Ca3Ag3P2As (P-62m) by DFT-PBEsol → lattice constant a 6.981 Å, lattice constant c 4.191 Å, density 5.451 g/cm³, mean distance to the nearest neighbour 2.740 Å, shortest distance between two atoms 2.632 Å
Ba2SnS4 (P21/c) by DFT-PBE → lattice constant a 8.575 Å, lattice constant b 8.790 Å, lattice constant c 12.12 Å, β of the conventional cell 112.7 °
Ti6Ir7Al16 (Fm-3m) by DFT (r2SCAN) → lattice constant a 12.08 Å
gallium(III) phosphide (GaP) by DFT (r2SCAN) → lattice constant a 5.451 Å, density 4.129 g/cm³, mean distance to the nearest neighbour 2.360 Å, shortest distance between two atoms 2.360 Å [expt.: a = 5.451 Å (cubic, 300 K), density 4.138 g/cm³ (cubic, 300 K)]
Ta4Zn5 (I4/mmm), Ag-for-Zn substitution (Ag_Zn) (12-fold site), 20% Ag by DFT-PBE → lattice constant a 9.389 Å, lattice constant c 3.422 Å, mean distance from the doped site to its 12 nearest neighbours 2.951 Å, change in volume per atom 2.192 %
Sc4GeTe7 (P-3m1) by r²SCAN+rVV10 → lattice constant a 4.146 Å, lattice constant c 23.86 Å
rock-salt strontium monotelluride (Fm-3m) by DFT-PBEsol → lattice constant a 6.606 Å, density 4.958 g/cm³, mean distance to the nearest neighbour 3.303 Å, shortest distance between two atoms 3.303 Å [expt.: a = 6.65 Å (rock salt), density 4.83 g/cm³ (rock-salt)]
AlB3Sb4 (P-43m) by DFT-PBEsol → lattice constant a 5.488 Å, density 5.489 g/cm³, mean distance to the nearest neighbour 2.355 Å, mean distance from Sb to its 4 nearest neighbours 2.380 Å
Mg16O15N (Im-3m) by DFT-PBEsol → lattice constant a 8.447 Å
InGaSe2 (Pm), Cd-for-Ga substitution (Cd_Ga) (site 3 of 4), 1 in 8 by PBE+D3(BJ) → lattice constant a 8.362 Å, lattice constant b 3.930 Å, lattice constant c 13.64 Å, mean distance from the doped site to its 4 nearest neighbours 2.663 Å, change in volume per atom 0.347 %
InGa2As2Bi (P3m1), Sn substituting for Bi, 1 in 4 by DFT-PBE → lattice constant a 4.252 Å, lattice constant c 10.88 Å, mean distance from the doped site to its 4 nearest neighbours 2.755 Å, change in volume per atom -1.496 %
GaBNP (Pmn21), Hg-for-B substitution (Hg_B), 1 in 8 by DFT (r2SCAN) → lattice constant a 3.230 Å, lattice constant b 5.652 Å, lattice constant c 5.402 Å, mean distance from the doped site to its nearest neighbour 2.218 Å, change in volume per atom 5.345 %
orthorhombic LaGaO3 (Pnma) by DFT-PBEsol → lattice constant a 5.501 Å, lattice constant b 7.772 Å, lattice constant c 5.504 Å, density 7.244 g/cm³, mean distance to the nearest neighbour 2.064 Å, shortest distance between two atoms 1.980 Å [expt.: a = 3.875 Å (perovskite, on the paper's own axes), density 7.208 g/cm³ (perovskite, from unit-cell volume)]
Fe3Al2Si3 (P-1) by DFT-PBEsol → lattice constant a 4.560 Å, lattice constant b 6.268 Å, lattice constant c 7.389 Å, density 5.314 g/cm³, mean distance to the nearest neighbour 2.286 Å, shortest distance between two atoms 2.198 Å [expt.: a = 4.618, b = 6.325, c = 7.481 Å (polycrystal, 98% dense, powder XRD, on the paper's own axes)]
InGa3Se3S (P3m1), Hg substituting for In, 1 in 4 by PBE+D3(BJ) → lattice constant a 3.816 Å, lattice constant c 15.74 Å, mean distance from the doped site to its 4 nearest neighbours 2.579 Å, change in volume per atom -0.964 %
cadmium(II) telluride (CdTe) by DFT-PBEsol → lattice constant a 6.488 Å [expt.: a = 6.481 Å]
FeCo3 (P4/mmm) by DFT-PBEsol → lattice constant a 2.459 Å, lattice constant c 7.024 Å
Cd4As2S (P3m1) by DFT-PBEsol → lattice constant a 4.447 Å, lattice constant c 11.64 Å, density 5.258 g/cm³, mean distance to the nearest neighbour 2.514 Å, shortest distance between two atoms 2.392 Å
CdZn5O6 (P3m1), Ag-for-Zn substitution (Ag_Zn) (site 2 of 5), 1 in 20 by DFT-PBEsol → lattice constant a 3.280 Å, lattice constant c 16.15 Å, mean distance from the doped site to its 4 nearest neighbours 2.203 Å, change in volume per atom 1.027 %
elemental selenium (Se) (C2), substitutional Bi atom (Bi_Se) (site 1 of 2), under +2% of biaxial strain in the (11-20) plane, 16.7% Bi by DFT-PBEsol → lattice constant a 7.173 Å, lattice constant b 3.974 Å, lattice constant c 5.240 Å, mean distance from the doped site to its 2 nearest neighbours 2.857 Å, change in volume per atom 0.459 %
Li4NaF5 (I4/mmm) by DFT-PBEsol → lattice constant a 2.984 Å, lattice constant c 20.53 Å
CdI2-type tin(IV) selenide, Sb-for-Sn substitution (Sb_Sn), 1 in 9 by PBE+D3(BJ) → lattice constant a 3.838 Å, lattice constant c 6.026 Å, mean distance from the doped site to its 6 nearest neighbours 2.769 Å, change in volume per atom 0.349 %
zinc-blende GaAs (F-43m), Te substituting for As, 1 in 16 by DFT-PBEsol → lattice constant a 5.738 Å, mean distance from the doped site to its 4 nearest neighbours 2.701 Å, change in volume per atom 2.580 %
NbIrGe (Pnma) by DFT-PBE → lattice constant a 6.502 Å, lattice constant b 3.923 Å, lattice constant c 7.460 Å, density 12.49 g/cm³, mean distance to the nearest neighbour 2.550 Å, shortest distance between two atoms 2.469 Å [expt.: a = 6.455, b = 3.892, c = 7.411 Å (diffraction, on the paper's own axes)]
titanium monohydride (TiH) (Fm-3m), W-for-Ti substitution (W_Ti), 1 in 16 by DFT (r2SCAN) → lattice constant a 4.177 Å, mean distance from the doped site to its 6 nearest neighbours 2.004 Å, change in volume per atom -0.190 %
MoCoSi (F-43m) by DFT-PBEsol → lattice constant a 5.497 Å, density 7.317 g/cm³, mean distance to the nearest neighbour 2.380 Å, shortest distance between two atoms 2.380 Å
ZnHgSeTe (R3m) by DFT (r2SCAN) → lattice constant a 4.319 Å, lattice constant c 21.52 Å, density 6.773 g/cm³, mean distance to the nearest neighbour 2.611 Å, shortest distance between two atoms 2.580 Å
B1 lithium chloride by DFT (r2SCAN) → lattice constant a 5.113 Å, density 2.107 g/cm³, mean distance to the nearest neighbour 2.556 Å, mean distance from Cl to its 6 nearest neighbours 2.556 Å [expt.: a = 5.13 Å (rock-salt (B1), 298 K), density 2.07 g/cm³ (theoretical density)]
TaMoSe3Te (P3m1), Sb-for-Se substitution (Sb_Se) (site 2 of 3), 8.33% Sb by rev-vdW-DF2 → lattice constant a 3.401 Å, lattice constant c 13.49 Å, mean distance from the doped site to its 3 nearest neighbours 2.840 Å, change in volume per atom 0.192 %
PtPdZn2 (Pmmm) by DFT-PBEsol → lattice constant a 2.844 Å, lattice constant b 3.404 Å, lattice constant c 5.697 Å, density 13.02 g/cm³, mean distance to the nearest neighbour 2.635 Å, shortest distance between two atoms 2.635 Å
W3Ge2Si4 (C2/m) by DFT (r2SCAN) → lattice constant a 12.15 Å, lattice constant b 4.598 Å, lattice constant c 4.578 Å, density 10.68 g/cm³, mean distance to the nearest neighbour 2.601 Å, β of the conventional cell 100.6 °
TaNbC2 (R-3m) by DFT-PBE → lattice constant a 3.168 Å, lattice constant c 15.53 Å, density 10.99 g/cm³, mean distance to the nearest neighbour 2.234 Å, shortest distance between two atoms 2.228 Å